crystal  space group  theory  volume [Å³/atom]  lab value
tetragonal TiMnPt₂  P4/mmm  r2SCAN  15.1  -
rhombohedral KTi₄N₅  R3̄m  r2SCAN  10.8  -
monoclinic LiLa(CN₂)₂  P2₁/m  r2SCAN  12.8  -
monoclinic SrCaAl₄O₈  P2₁  r2SCAN  13.1  -
tetragonal FeTiTaO₆  P4₂nm  r2SCAN+U  10.9  -
B19 AuCd  Pmma  r2SCAN  18.8  volume 18.27 Å³/atom (diffraction)
triclinic CsCO₂N₄  P1̄  r2SCAN  15.3  volume 15.01 Å³/atom (153 K, diffraction)
monoclinic CdS₂O₃·2H₂O  P2₁/c  r2SCAN+rVV10  11.3  volume 11.69 Å³/atom (293 K, diffraction)
hexagonal CoNb₃S₆  P6₃22  r2SCAN  17.5  -
tetragonal FeGaAl  I4mm  r2SCAN  12.9  -
Y3Ir7B2  R-3m  r2SCAN  15.7  -
thortveitite-type cadmium pyroarsenate  -  r2SCAN  13.8  volume 13.55 Å³/atom (293 K, diffraction)
hexagonal ZnMoN₂  P6₃mc  r2SCANh  10.4  -
orthorhombic Cu₂SnSeS₂  Cmc2₁  r2SCAN  21.0  -
trigonal Sn₃Te₂S  P3̄m1  r2SCAN+rVV10  29.0  -
monoclinic Li₃MnSbO₆  C2  r2SCAN+U  9.8  -